Simulation summary

compound & symmetry & theory & remark & mean atomic volume [Å³/atom] & measured \\
\hline
GaNa$_{3}$H$_{6}$ & Fm$\bar{3}$m, no. 225 & HSE12s & - & 11.7 & - \\
HgAu$_{3}$LiHf & Cm, no. 8 & hybrid DFT (HSE06) & - & 18.3 & - \\
BaS6 & C2/c & DFT (PBEsol) & - & 25.6 & - \\
ZrSc$_{5}$N$_{6}$ & C2/m, no. 12 & MACE-MPA-0 (machine-learned potential) & - & 11.6 & - \\
In$_{3}$ZnPt$_{4}$Mg$_{4}$ & P$\bar{4}$3m, no. 215 & HISS & - & 20.5 & - \\
AlV$_{2}$C & R3m, no. 160 & r2SCAN+D3(BJ)-ATM & - & 11.7 & - \\
Sn$_{4}$Cd$_{2}$Pb$_{2}$Te$_{3}$S$_{5}$ & Cm, no. 8 & PET-OMat-S (machine-learned potential) & - & 28.8 & - \\
Al$_{2}$ZnSc$_{2}$ & P4/mbm, no. 127 & PET-OMat-S (machine-learned potential) & - & 19.3 & - \\
AgNa$_{3}$Fr$_{4}$S$_{4}$ & C2/m, no. 12 & DFT (PBEsol) & - & 34.6 & - \\
NiCo$_{3}$B$_{4}$ & Cm, no. 8 & DFT (PBEsol) & - & 7.6 & - \\
PtTe$_{5}$ & P2/m, no. 10 & SevenNet-l3i5 (machine-learned potential) & - & 29.7 & - \\
Ga$_{2}$InCdZn$_{2}$ & P4mm, no. 99 & PET-MAD-S 1.6 (machine-learned potential) & - & 19.0 & - \\
Ti2Nb4Ni9 & Cm & PET-OMat-S (machine-learned potential) & - & 13.4 & - \\
Y3Pd2Ga & P4/mmm & DFT (PBEsol) & - & 21.2 & - \\
Cu$_{2}$Au$_{4}$Sr$_{3}$ & C2/m, no. 12 & DFT (PBEsol) & - & 23.6 & - \\
FePd3Ni2 & P2/m & hybrid DFT (HSE06) & doubtful: it relaxed to a cell whose proportions differ from the given one's by over 8% & 13.7 & - \\
ZrMgK$_{2}$Se$_{4}$ & P2/m, no. 10 & DFT (r2SCAN) & - & 26.3 & - \\
Al$_{3}$In$_{2}$PdY$_{3}$ & P$\bar{6}$2m, no. 189 & PET-OMat-S (machine-learned potential) & - & 22.2 & - \\
Nb$_{2}$FeS$_{6}$ & Cm, no. 8 & PET-OMat-S+D3(BJ) (machine-learned potential) & - & 17.4 & - \\
Bi$_{4}$Rh$_{2}$Mg & R$\bar{3}$m, no. 166 & MACE-MPA-0 (machine-learned potential) & - & 25.1 & - \\
ThCs$_{2}$IBr$_{5}$ & I4mm, no. 107 & hybrid DFT (HSE06) & - & 44.1 & - \\
Ga$_{3}$ZnCa & I4mm, no. 107 & PET-MAD-S 1.6 (machine-learned potential) & - & 19.2 & - \\
Cs2CrF6 & Fm-3m & DFT (r2SCAN) & - & 19.9 & volume = 20.40 Å³/atom (diffraction) \\
Fe$_{2}$La$_{3}$N$_{3}$P$_{2}$ & I4/mmm, no. 139 & PET-OMat-S (machine-learned potential) & - & 15.4 & - \\
Ni2SnO4 & Fd-3m & DFT (PBEsol) & - & 11.0 & - \\
Ti4Ru5Al & P4/mmm & SevenNet-0 (machine-learned potential) & - & 14.5 & - \\
IrTiSc & Pnma, no. 62 & DFT (r2SCAN) & - & 18.1 & - \\
Cd$_{4}$ZnSe$_{5}$ & I$\bar{4}$, no. 82 & Stillinger-Weber (force field) & - & 26.6 & - \\
TaHf$_{2}$VC$_{4}$ & R$\bar{3}$m, no. 166 & PET-OMAD-S (machine-learned potential) & - & 11.0 & - \\
ScTbGe & I4/mmm, no. 139 & SevenNet-l3i5 (machine-learned potential) & - & 23.5 & - \\
Ge$_{3}$SeS$_{2}$ & Ima2, no. 46 & r2SCAN+rVV10 & - & 22.1 & - \\
Ta$_{4}$HfC$_{5}$ & I4/mmm, no. 139 & PET-OMat-S (machine-learned potential) & - & 11.4 & - \\